First-principles data

Br<sub>6</sub>MnRu [C2/m, No. 12] / MACE-MPA-0 (machine-learned potential) (remark: doubtful: it includes the strain energy of another functional's geometry) / formation energy: -0.59 eV/atom
Sr8InN4 [R-3m] / BLYP / formation energy: -0.78 eV/atom
C<sub>7</sub>H<sub>5</sub>IO<sub>2</sub> [P2<sub>1</sub>, No. 4], at 1.5 GPa / vdW-DF / theoretical band gap: 2.00 eV
GeHfMg<sub>2</sub>O<sub>6</sub> [R3, No. 146], +2.4% uniaxial strain along [0001] / HSE06 / lattice constant a: 5.103 Å / lattice constant c: 14.15 Å / density: 6.179 g/cm³ / mean distance to the nearest neighbour: 1.956 Å / shortest distance from O to its first shell of neighbours: 1.864 Å / longest distance from O to its first shell of neighbours: 2.219 Å
Ge<sub>2</sub>Pd<sub>3</sub>RuSi<sub>2</sub> [P4mm, No. 99], +1.5% biaxial strain in the (001) plane, other dimensions held / r²SCAN / theoretical band gap: 0.00 eV
wurtzite InP [P63mc], +0.75% shear strain between [0001] and [1-100] / RS-DDH / theoretical band gap: 1.21 eV; vs expt.: InP (P63mc): band gap 1.42 eV (nanostructure, 300 K, photoluminescence)
Ga<sub>4</sub>InP<sub>4</sub>Sb [R3m, No. 160], on the lattice of InAl4P4Sb / HSE06 / theoretical smallest direct gap: 0.606 eV
Co<sub>2</sub>GaNi [P4/mmm, No. 123], spins parallel / r²SCAN / net magnetic moment: 0.81 μB/atom
CrAl [Fd-3m], -1.5% biaxial strain in the (110) plane / r²SCAN / theoretical band gap: 0.66 eV
Al<sub>2</sub>As<sub>3</sub>Ga<sub>2</sub>Sb [P3m1, No. 156] / MACE-MPA-0 (machine-learned potential) / elastic constant C44: 24.72 GPa / Poisson's ratio (Hill average): 0.301 / Vickers hardness (empirical estimate): 4.372 GPa / longitudinal speed of sound in a polycrystal: 4.770 km/s / transverse speed of sound in a polycrystal: 2.545 km/s / elastic Debye temperature: 289.2 K
Fe<sub>3</sub>Ni<sub>2</sub> [P4/mmm, No. 123] / LDA (remark: doubtful: it includes the strain energy of another functional's geometry) / formation energy: 0.00 eV/atom
Ru2Al3 [I4/mmm], +1.5% uniaxial strain along [100] / HSE06 / theoretical band gap: 0.00 eV
C6H11NO5 [P1] / LDA (remark: doubtful: it includes the strain energy of another functional's geometry) / formation energy: -0.71 eV/atom
Ga2BPAs2 [Imm2], +3% biaxial strain in the (001) plane, other dimensions held / r²SCAN / mean electron effective mass: 0.28 m_e
BiO<sub>2</sub>S<sub>3</sub>SbSr<sub>2</sub> [P1, No. 1] / TM / theoretical band gap: 1.34 eV
Co5Mo3 [P4/mmm] / GGA-PBEsol (remark: not the ground state; doubtful: the run may have ended in a false, metastable or unconverged electronic or spin state) / volume: 12.1 Å³/atom